Relaxed structures from a DFT study of interstitial Cu in BeO (P63mc)

They can include metastable forms and reference structures, such as a clean host or a free molecule. Learned potentials proposed many of the starting structures, and made any amorphous part.

A periodic cell (Be52CuO52, charge -3), relaxed in r2SCAN with forces of up to 0.31 eV/Å left:
105
Lattice="6.7271 6.991 0 -2.6908 9.3213 0 4.0363 2.3303 8.741" pbc="T T T"
Be 1.391 3.902 0.004
Be 0.061 6.234 0.007
Be 4.079 8.361 0.048
Be -0.011 10.83 0.028
Be 2.725 10.846 0.021
Be 5.406 10.856 0.02
Be 2.867 6.273 0.06
Be -1.961 8.647 0.285
O 4.206 6.885 0.563
Cu 5.557 6.284 1.565
O 1.363 3.88 1.693
O 4.038 3.926 1.655
O 0.004 6.197 1.688
O 1.434 8.556 1.669
O 6.729 8.608 1.708
O 0.016 10.877 1.686
O 2.686 10.939 1.678
O 5.414 10.895 1.693
O 4.114 13.153 1.655
O 2.533 6.19 1.838
O -1.116 8.539 1.753
O 4.023 8.743 1.813
Be 2.71 3.111 2.183
Be 0.14 7.749 2.187
Be 2.765 7.767 2.226
Be -1.339 10.077 2.219
Be 1.377 10.098 2.185
Be 6.755 10.128 2.208
Be 4.027 10.21 2.246
Be 5.421 12.417 2.202
Be 2.712 12.5 2.179
Be 1.293 5.418 2.253
Be 3.861 5.465 2.344
Be 4.334 14.677 2.278
Be 5.322 8.052 2.394
Be 5.389 6.219 3.676
O 2.714 3.099 3.84
O 1.379 10.092 3.841
O 2.72 12.449 3.83
O 1.328 5.425 3.905
O 0.077 7.737 3.853
O 2.739 7.77 3.902
O 8.089 7.76 3.866
O 6.748 10.115 3.857
O 4.05 10.152 3.894
O 5.409 12.425 3.867
O 4.154 14.689 3.906
O 3.956 5.392 3.952
O 5.402 7.887 3.968
Be 0.026 10.867 4.349
Be 1.355 3.891 4.379
Be 4.082 3.889 4.392
Be 1.39 8.517 4.373
Be 6.755 8.564 4.427
Be 2.719 10.905 4.387
Be 5.398 10.889 4.41
Be 4.062 13.198 4.433
Be 6.745 13.193 4.423
Be 5.436 15.495 4.379
Be 2.692 6.214 4.451
Be 4.048 8.573 4.468
O 4.128 3.892 5.977
O 1.377 8.487 5.983
O 6.765 8.56 6.024
O 2.726 10.883 5.999
O 5.389 10.886 6.017
O 8.085 10.883 5.979
O 5.432 15.461 5.969
O 6.763 17.861 5.966
O 2.709 6.197 6.082
O 4.052 8.545 6.081
O 4.057 13.173 6.067
O 6.746 13.177 6.061
O 5.431 6.223 6.173
Be 2.752 3.174 6.423
Be 8.082 7.691 6.457
Be 1.413 10.048 6.461
Be 4.121 5.455 6.577
Be 5.435 7.739 6.611
Be 2.728 7.75 6.599
Be 4.052 10.093 6.644
Be 6.732 10.112 6.554
Be 2.709 12.4 6.614
Be 5.394 12.413 6.603
Be 8.102 12.4 6.621
Be 6.758 14.733 6.569
Be 4.036 14.756 6.57
O 9.554 10.304 7.927
O 8.083 7.523 7.963
O 1.43 9.94 7.976
O 6.655 10.191 8.11
O 2.741 7.733 8.226
O 4.124 10.043 8.21
O 5.385 12.435 8.24
O 8.095 12.424 8.248
O 6.771 14.704 8.214
O 6.749 5.374 8.252
O 4.079 5.466 8.258
O 5.455 7.777 8.269
O 2.677 12.408 8.257
Be 9.359 8.657 8.354
Be 4.037 3.884 8.737
Be 5.364 10.858 8.728
Be 5.414 15.494 8.706
Be 8.116 15.524 8.711

A periodic cell (Be52CuO52, charge -5), relaxed in r2SCAN with forces of up to 0.34 eV/Å left:
105
Lattice="6.7271 6.991 0 -2.6908 9.3213 0 4.0363 2.3303 8.741" pbc="T T T"
Be 1.375 13.216 0.015
Be 4.1 13.229 0.045
Be 5.539 6.414 0.143
Be 5.399 10.572 0.145
Be -1.783 8.985 0.28
O 4.984 9.161 0.821
Cu 6.567 8.263 1.546
O 1.453 3.937 1.649
O 0.191 10.811 1.638
O 2.811 10.788 1.6
O 4.053 13.133 1.623
O 5.126 6.014 1.736
O 0.047 6.237 1.666
O 2.636 6.17 1.686
O -1.181 8.492 1.69
O 1.384 8.5 1.669
O 1.345 13.094 1.659
O 5.56 11.041 1.752
Be 2.694 3.014 2.149
Be 4.258 9.863 2.055
Be 2.784 12.376 2.131
Be 3.913 5.285 2.211
Be 1.327 5.419 2.17
Be 0.045 7.741 2.175
Be 1.497 10.036 2.167
Be -1.157 10.085 2.212
Be 6.843 10.163 2.217
Be 5.392 12.498 2.171
Be 3.982 15.434 2.231
Be 2.554 7.646 2.349
Be 5.091 7.47 2.528
O 3.836 8.352 2.452
Be 6.69 8.445 3.611
O 2.708 3.049 3.822
O 1.32 5.388 3.835
O 1.423 10.053 3.832
O 2.719 12.408 3.805
O 5.394 12.47 3.842
O 3.983 5.372 3.873
O 8.198 7.716 3.88
O -0.019 7.762 3.86
O 6.746 10.132 3.89
O 4.099 10.152 3.924
O 4.031 14.811 3.851
O 2.474 7.627 4.025
O 5.308 7.646 4.153
Be 3.964 8.518 4.212
Be 1.331 3.835 4.348
Be 4.059 3.833 4.316
Be 4.067 13.24 4.288
Be 6.713 13.212 4.346
Be 2.646 6.144 4.423
Be 0.051 10.814 4.362
Be 2.765 10.84 4.361
Be 5.414 10.874 4.381
Be 5.381 15.542 4.401
Be 5.38 6.152 4.48
Be 1.295 8.518 4.457
O 4.085 3.851 5.924
O 8.084 10.88 5.944
O 4.087 13.212 5.944
O 2.714 6.178 6.012
O 2.714 10.842 5.993
O 5.426 10.89 6.036
O 6.716 13.236 5.959
O 5.386 15.524 6.05
O 6.77 17.804 5.958
O 5.413 6.144 6.072
O 1.327 8.548 6.084
O 4.011 8.53 6.063
O 6.757 8.545 6.194
Be 2.707 3.049 6.361
Be 2.775 12.384 6.433
Be 8.062 12.46 6.445
Be 4.05 5.428 6.517
Be 5.41 7.786 6.528
Be 6.751 10.057 6.548
Be 5.407 12.417 6.538
Be 2.717 7.759 6.613
Be 8.067 7.785 6.599
Be 1.375 10.105 6.616
Be 4.075 10.058 6.601
Be 4.06 14.735 6.577
Be 6.729 14.768 6.591
O 9.419 10.035 7.856
O 2.858 12.42 7.971
O 7.982 12.539 7.96
O 4.089 5.455 8.075
O 6.762 5.408 8.212
O 5.409 7.73 8.228
O 8.084 7.742 8.24
O 2.714 7.787 8.213
O 4.219 10.026 8.167
O 6.829 10.128 8.246
O 5.424 12.419 8.178
O 6.726 14.77 8.211
O 8.093 17.108 8.224
Be 4.144 3.842 8.418
Be 8.231 10.945 8.424
Be 5.386 6.183 8.736
Be 6.766 8.537 8.733
Be 4.055 8.554 8.721
Be 5.43 10.835 8.735
Be 4.073 13.167 8.723
Be 6.766 13.202 8.698

A periodic cell (Be52CuO52, charge -5), relaxed in r2SCAN with forces of up to 0.19 eV/Å left:
105
Lattice="6.7271 6.991 0 -2.6908 9.3213 0 4.0363 2.3303 8.741" pbc="T T T"
Be 1.343 3.847 0
Be 1.365 13.229 0.016
Be 4.092 13.264 0.018
Be 5.393 10.594 0.133
Be 5.62 6.547 0.218
Be -1.785 9.028 0.302
O 4.965 9.215 0.8
Cu 6.544 8.322 1.511
O 0.182 10.797 1.645
O 2.822 10.809 1.601
O 1.46 3.959 1.655
O 2.656 6.178 1.679
O 0.054 6.252 1.67
O -1.224 8.469 1.71
O 1.389 8.514 1.668
O 5.555 11.078 1.749
O 1.347 13.089 1.665
O 4.056 13.235 1.664
O 5.189 5.977 1.766
Be 2.682 3.006 2.146
Be 4.277 9.845 2.057
Be 2.765 12.369 2.144
Be 3.924 5.292 2.205
Be 1.345 5.437 2.172
Be 0.051 7.758 2.174
Be 1.494 10.048 2.171
Be -1.205 10.067 2.219
Be 6.844 10.19 2.211
Be 5.421 12.511 2.192
Be 4.011 14.884 2.207
Be 2.565 7.649 2.343
O 3.863 8.321 2.438
Be 5.154 7.442 2.513
Be 6.676 8.453 3.593
O 2.703 3.045 3.817
O 1.32 5.396 3.835
O 1.416 10.053 3.834
O 2.722 12.397 3.805
O 5.395 12.465 3.849
O 3.985 5.365 3.869
O 8.177 7.705 3.875
O -0.02 7.765 3.861
O 4.099 10.134 3.918
O 6.744 10.138 3.884
O 4.036 14.747 3.868
O 2.48 7.637 4.02
O 5.332 7.618 4.142
Be 3.98 8.492 4.164
Be 1.329 3.838 4.345
Be 4.051 3.826 4.318
Be 4.069 13.2 4.338
Be 6.716 13.216 4.349
Be 2.648 6.149 4.415
Be 0.032 10.811 4.361
Be 2.761 10.822 4.364
Be 5.414 10.86 4.384
Be 5.374 15.537 4.401
Be 5.384 6.135 4.478
Be 1.297 8.52 4.458
O 4.086 3.847 5.921
O 8.077 10.885 5.937
O 2.709 6.19 6.001
O 2.712 10.832 5.993
O 5.423 10.889 6.035
O 4.089 13.2 5.96
O 6.706 13.244 5.955
O 5.382 15.524 6.049
O 6.758 17.803 5.96
O 5.42 6.14 6.068
O 4.017 8.525 6.067
O 1.323 8.556 6.089
O 6.749 8.55 6.195
Be 2.697 3.051 6.355
Be 2.773 12.372 6.433
Be 8.057 12.468 6.432
Be 4.047 5.438 6.498
Be 5.409 7.789 6.533
Be 6.75 10.058 6.549
Be 5.41 12.413 6.55
Be 2.718 7.769 6.612
Be 8.052 7.79 6.617
Be 1.364 10.118 6.625
Be 4.077 10.052 6.606
Be 4.06 14.734 6.585
Be 6.725 14.775 6.592
O 9.404 10.058 7.845
O 7.969 12.564 7.939
O 4.076 5.488 8.046
O 2.865 12.413 7.962
O 6.76 5.406 8.215
O 5.397 7.729 8.234
O 8.053 7.731 8.241
O 2.699 7.813 8.223
O 4.22 10.034 8.173
O 6.828 10.14 8.249
O 5.421 12.432 8.187
O 6.732 14.791 8.224
O 8.084 17.14 8.24
Be 4.167 3.871 8.386
Be 8.226 10.969 8.411
Be 6.765 8.536 8.721
Be 4.059 8.564 8.717
Be 5.433 10.843 8.728
Be 4.056 13.172 8.732
Be 6.763 13.214 8.693

A periodic cell (Be52CuO52, charge -1), relaxed in r2SCAN with forces of up to 0.33 eV/Å left:
105
Lattice="6.7271 6.991 0 -2.6908 9.3213 0 4.0363 2.3303 8.741" pbc="T T T"
Be -0.019 10.849 0.011
Be 1.347 13.193 0.003
Cu 4.843 9.085 1.112
O 1.363 3.874 1.646
O 5.413 6.176 1.647
O 1.334 8.524 1.645
O 4.036 3.89 1.654
O 0.015 6.207 1.656
O 2.693 6.225 1.659
O -1.333 8.517 1.651
O 0.045 10.856 1.663
O 2.685 10.901 1.663
O 4.048 13.184 1.656
O 6.867 8.519 1.787
O 5.401 10.918 1.774
Be 2.703 3.089 2.173
Be 1.353 5.417 2.175
Be 4.039 5.448 2.173
Be -0.002 7.757 2.174
Be -1.273 10.061 2.206
Be 1.374 10.071 2.186
Be 6.776 10.092 2.243
Be 2.686 12.445 2.181
Be 5.398 12.441 2.207
Be 4.059 14.721 2.179
Be 5.511 7.633 2.307
Be 2.583 7.726 2.329
O 3.803 8.621 2.506
Be 3.9 10.249 2.481
O 2.699 3.078 3.823
O 1.327 5.385 3.829
O 4.038 5.434 3.816
O 8.11 7.722 3.847
O -0.025 7.763 3.825
O 1.385 10.067 3.839
O 2.686 12.439 3.83
O 4.043 14.728 3.835
O 5.472 7.69 3.913
O 6.728 10.08 3.881
O 5.389 12.454 3.852
O 2.514 7.636 3.99
O 4.034 10.268 4.043
Be 3.992 8.523 4.18
Be 4.051 3.888 4.333
Be 0.024 10.814 4.33
Be 6.716 13.214 4.347
Be 1.345 3.851 4.353
Be 2.671 6.151 4.397
Be 5.401 6.176 4.399
Be 1.301 8.513 4.432
Be 6.763 8.509 4.389
Be 5.408 10.92 4.435
Be 4.038 13.194 4.387
Be 5.378 15.507 4.38
Be 2.661 10.915 4.464
O 4.069 3.874 5.949
O 6.735 17.769 5.929
O 2.716 6.169 6.006
O 5.406 6.189 6.018
O 4.037 8.525 6.015
O 6.746 8.52 6.022
O 8.084 10.848 5.99
O 4.034 13.185 6.037
O 6.697 13.217 5.961
O 5.373 15.506 6.028
O 1.33 8.519 6.065
O 2.661 10.873 6.082
O 5.403 10.88 6.058
Be 2.758 3.011 6.363
Be 8.051 12.462 6.442
Be 4.064 5.415 6.518
Be 2.71 7.739 6.543
Be 8.08 7.737 6.545
Be 5.376 7.755 6.537
Be 4.036 10.069 6.547
Be 6.712 10.06 6.515
Be 1.34 10.062 6.583
Be 2.682 12.422 6.597
Be 5.385 12.423 6.569
Be 4.039 14.736 6.571
Be 6.719 14.739 6.573
O 9.529 9.87 7.879
O 7.976 12.537 7.982
O 4.122 5.454 8.117
O 6.732 10.065 8.137
O 6.746 5.415 8.216
O 2.711 7.723 8.212
O 8.076 7.737 8.203
O 5.404 7.76 8.205
O 4.046 10.075 8.208
Be 8.185 10.783 8.246
O 2.681 12.421 8.227
O 5.373 12.416 8.215
O 6.713 14.758 8.219
O 8.096 17.024 8.22
Be 9.427 13.085 8.645
Be 3.855 3.909 8.715
Be 5.403 6.203 8.72
Be 4.043 8.515 8.733
Be 9.441 8.507 8.696
Be 6.747 8.551 8.737
Be 2.694 10.866 8.734
Be 5.408 10.853 8.729
Be 6.725 13.193 8.715
Be 8.095 15.487 8.74
